| Formula | Symmetry | Case | observed | Method | Remark | Result |
|---|---|---|---|---|---|---|
| zinc tantalate (ZnTa₂O₆) | C2/m | - | - | DFT-r2SCAN | - | calculated density 7.864 g/cm³; average distance from each atom to its closest neighbor 1.877 angstrom; cell parameter a 9.833 angstrom; unit-cell parameter b 3.785 angstrom; c 6.516 angstrom; β (conventional cell) 114.3 ° |
| strontium hafnate (SrHfO₃) | R3̄ | - | SrHfO3 (cubic perovskite, Pm-3m): band gap = 6.1 eV | evGW0@r2SCAN | - | computed largest eigenvalue gap in the neighborhood of the Fermi level 6.342 eV; computed HOMO-LUMO energy gap ΔE_HL 6.342 eV |
| TmFe₂Si₂ | I4/mmm | (1 0 0) facet, 3.9 Å slab | - | DFT-PBEsol | - | E_surf 2.14 J/m² |
| Y₂Cu₃Al₂ | C2/m | - | - | PET-MAD-S 1.6 (machine-learned potential) | - | formation energy per atom -0.36 eV/atom |
| BiGaTeO6 | P312 | - | band gap = 3.49 eV (298 K, UV-vis diffuse reflectance) | DFT-HSE06 | - | computed minimum direct energy gap 3.832 eV; orientationally averaged effective hole mass (harmonic average) 0.559 mₑ |
| MgCd2SeTe2 | C2 | - | - | DFT-r2SCAN | - | computed largest eigenvalue gap in the neighborhood of the Fermi level 0.897 eV; computed HOMO-LUMO energy gap ΔE_HL 0.897 eV |
| K₅AuCl₄ | C2/m | - | - | DFT-r2SCAN | - | conduction-band effective mass 0.85 mₑ |
| Ca₅Sn₃H | Fmmm | neutral vacancy on the hydrogen sublattice, 36-atom simulation cell | - | DFT-HSE06 | - | density of states within about 0.4 eV of the Fermi energy 0.386 states/eV per atom |
| ScAgCr₂O₈ | I4̄m2 | vanadium substitutional on chromium (site 2 of 2), substituted fraction x = 1/6 | - | DFT-r2SCAN | - | cell parameter a 6.922 angstrom; c 6.149 angstrom; average bond length at the dopant site (4 nearest neighbors) 1.719 angstrom; per-atom volume change ΔV/V_0 -0.466 % |
| Cs₂RuF₂IBr₃ | Fmm2 | - | - | DFT-PBEsol | - | magnetization M 0.22 Bohr magnetons per atom |
| Nb₃Te₂ | I4/mmm | sulfur substitutional on tellurium, substituted fraction x = 1/10 | - | rev-vdW-DF2 | - | density of states within about 0.4 eV of the Fermi energy 0.567 states/eV per atom |
| AgCuF₆ | R3̄ | - | - | vdW-DF-C09 | doubtful: a missing or small moment may come from starting with too little spin, or none | magnetization M 0.00 Bohr magnetons per atom |